formula	symmetry	functional	atomic volume [Å³/atom]	expt.
ordered CdSe0.75S0.25	R3m, rhombohedral	r2SCAN	27.9	-
α-LiGaO2	R-3m, rhombohedral	HSE06	8.8	LiGaO2 (Pna21): volume 10.75 Å³/atom (diffraction)